Computed values

Zr5Pb3 (space group P63/mcm) | LAK | enthalpy of formation: -0.25 eV per atom; vs experiment: formation enthalpy -404.8 kJ/mol (high-temperature direct synthesis calorimetry)
α-Ca | revPBE | magnetic moment per atom: 0.00 μB/atom
defect stannite HgIn2Te4 | HSEsol | calculated lowest direct bandgap: 1.17 eV; vs experiment: band gap 0.9 eV (defect stannite, single crystal, 300 K, direct, E perpendicular to c, electroreflectance)
zircon-type YAsO4 | LAK | cell volume per atom: 13.3 Å³ per atom; vs experiment: volume 12.40 Å³/atom (diffraction)